{"formula": "double perovskite Tl2NiMnO6", "xc": "r²SCAN+U", "V/N [A^3/atom]": 11.0}
{"formula": "Hf3As2", "sg": "Pnma, No. 62", "xc": "DFT-r2SCAN", "V/N [A^3/atom]": 19.4}
{"formula": "LiBO2", "sg": "Pca21", "xc": "DFT-r2SCAN", "V/N [A^3/atom]": 7.2, "experiment": "LiBO2 (P21/c): volume = 9.26 Å³/atom (diffraction)"}
{"formula": "Hg3Se2Br2", "sg": "I213", "xc": "r²SCAN+rVV10", "V/N [A^3/atom]": 29.1, "experiment": "Hg3Se2Br2 (C2/m): volume = 28.79 Å³/atom (diffraction)"}